PBEsol predicts that Ti₃VO₈ in Immm, no. 71 has a heat of formation of -2.92 eV atom⁻¹. PBEsol gives cubic BaZrO₃ in Pm3̄m, no. 221 (-3% (110) biaxial strain) (remark: without LO-TO splitting) a highest phonon wavenumber at q = 0 (without LO–TO splitting) of 604 cm-1. As measured, unstrained BaZrO3 (cubic perovskite, Pm-3m) has a highest zone-centre phonon of 516 cm⁻¹ (single crystal, infrared reflectivity with Kramers-Kronig analysis).